Calculated properties

S [P21/c], +2% biaxial strain in the (010) plane, other dimensions held by HSE06+D3(BJ) -> theoretical Eg (direct) 3.449 eV
Hg₃ZnSTe₃ [No. 160] by LDA (remark: doubtful: the gap is so narrow that the bands may be crossed or inverted) -> theoretical Eg (direct) 0.027 eV
copper(I) dicyanamide [No. 63], ε_[001] = +2%, uniaxial by PBEsol+D3(BJ) -> theoretical Eg (direct) 2.512 eV
cadmium metastannate [No. 167], +2% (0001) biaxial strain, out-of-plane dimension fixed by LDA -> theoretical Eg (direct) 0.345 eV; vs expt.: unstrained CdSnO3 (Pnma): band gap = 3.0 eV (powder)
C18H14O2Se2 [P-1], on the lattice of C18H14O2S2 by HSE06+D3 -> theoretical Eg (direct) 1.649 eV
wakefieldite (yttrium orthovanadate), biaxial ε∥ = +1%, (100) plane by HSE06 -> theoretical Eg (direct) 4.523 eV, direction-averaged hole mass mh (harmonic mean) 4.106 mₑ, strain energy 2.459 meV atom⁻¹, average in-plane normal stress (+ tensile, − compressive) 3.148 GPa; vs expt.: unstrained YVO4 (I41/amd): band gap = 3.78 eV (optical absorption)
wolframite-type indium vanadate, biaxial ε∥ = +2%, (100) plane by PBE0 -> theoretical Eg (direct) 3.626 eV
Sr₂SH₂ [No. 139] by HSE06 -> theoretical Eg (direct) 3.681 eV, median optical transition energy E_med 7.424 eV